Computed values

According to DFT (PBEsol), Fe2CoPt2Ir3 (Pmm2) has a volume of 13.3 Å³/atom.

At the PBEsol+D3(BJ) level, ordered ZnS0.5Se0.5 (P-4m2) shows a calculated band gap of 1.82 eV.

According to GFN1-xTB (tight binding), ordered Ge0.75Si0.25 (P3m1) has a lowest optical phonon at the zone centre (negative if imaginary) of 55.15 cm⁻¹.

At the DFT (PBEsol) level, Ag2GeO3 (Cmc21) (remark: doubtful) shows a density of states within about 0.4 eV of the Fermi level of 0.068 states/eV per atom.

According to PW91, Hf2NbC3 (P-3m1) has a calculated band gap of 0.00 eV.

At the GFN1-xTB (tight binding) level, rhombohedral Bi2Se3 (R-3m) (+1% (0001) biaxial strain) (remark: without LO-TO splitting) shows a highest zone-center phonon of 205 cm-1. As measured, unstrained Bi2Se3 (rhombohedral, R-3m) has a highest zone-centre phonon of 174 cm⁻¹ (Raman spectroscopy).

At the DFT (PBE) level, Si shows a shear modulus (Hill average) of 63.70 GPa, a Young's modulus (Hill average) of 154.0 GPa, an elastic constant C11 of 153.5 GPa, an elastic constant C12 of 55.68 GPa and an elastic constant C44 of 76.02 GPa. When it is measured, the shear modulus is 66.7 GPa (298 K, Voigt-Reuss-Hill average), the Young's modulus is 165 GPa (single crystal, whisker), the C11 is 166 GPa (diamond, single crystal, pure), the C12 is 63.94 GPa (diamond, single crystal) and the C44 is 79.6 GPa (cubic, single crystal, 298 K).

At the DFT (PBE) level, ScGaO3 (C2/m) (uniaxial ε_[100] = -3%, ε_⊥ = 0) shows a calculated band gap of 3.69 eV.

At the HSE06@PBE level, Zr3Si3N8 (C2) (under an applied pressure of 8 GPa) shows a calculated smallest direct gap of 2.810 eV.

At the DFT (PBEsol) level, MgInB2C2 (Pmm2) shows a density of 4.399 g/cm³, a mean distance to the nearest neighbour of 1.909 Å, a lattice constant a of 2.649 Å, a lattice constant b of 5.292 Å, a lattice constant c of 4.977 Å and a mean distance from the In site to its 12 nearest neighbours of 2.843 Å.

At the r2SCAN meta-GGA level, Ta2Nb3VN6 (P3m1) (P3m1 chemical order, 0% hetero-pairs) shows a formation energy of -1.34 eV/atom.

According to DFT (PBEsol), Ir3Co2Al5 (C2/m) has a calculated band gap of 0.00 eV.

According to rev-vdW-DF2, PbHgSe2 (Cm) has a volume of 28.9 Å³/atom.

At the DFT-LDA level, ordered Zr0.5Ti0.5Si (Pmmm) shows a volume of 15.5 Å³/atom.

According to DFT (PBE), BaNi2AsBi (I4mm) has a density of states within about 0.2 eV of the Fermi level of 0.718 states/eV per atom.

At the DFT-LDA level, W3Co3Ge2Si (P-62m) shows a calculated band gap of 0.00 eV.

At the RPBE level, gamma-Si3N4 (Fd-3m) (under an applied pressure of 3 GPa) shows a volume of 8.5 Å³/atom. As measured, Si3N4 (P63/m) at ambient pressure has a volume of 10.42 Å³/atom (diffraction).

According to r2SCAN meta-GGA, ordered HgS0.5Te0.5 (P3m1) has a volume of 30.8 Å³/atom.

At the DFT (PBE) level, ordered Mg0.5Zn0.5O (R3m) shows a hole mass (harmonic mean over directions) of 0.752 m_e.

According to DFT (PBE), GdCuSn (P63mc) (uniaxial strain ε = -1% along [1-100]) has a magnetic moment of 2.35 μB/atom.

At the DFT (PBE) level, Mg2CdZnO4 (I4/mmm) shows a density of 5.497 g/cm³, a mean distance to the nearest neighbour of 2.168 Å, a lattice constant a of 4.465 Å and a lattice constant c of 17.60 Å.

At the DFT (PBEsol) level, high-pressure rhombohedral KO3Cl shows a volume of 16.2 Å³/atom. In experiments on KO3Cl (P21/m), the volume is 17.05 Å³/atom (diffraction).

According to SevenNet-l3i5 (machine-learned potential), HfTiV2N4 (P2/m) has a volume of 9.7 Å³/atom.

According to r2SCAN meta-GGA, LaPd5 (P6/mmm) has a density of states within about 0.2 eV of the Fermi level of 0.791 states/eV per atom.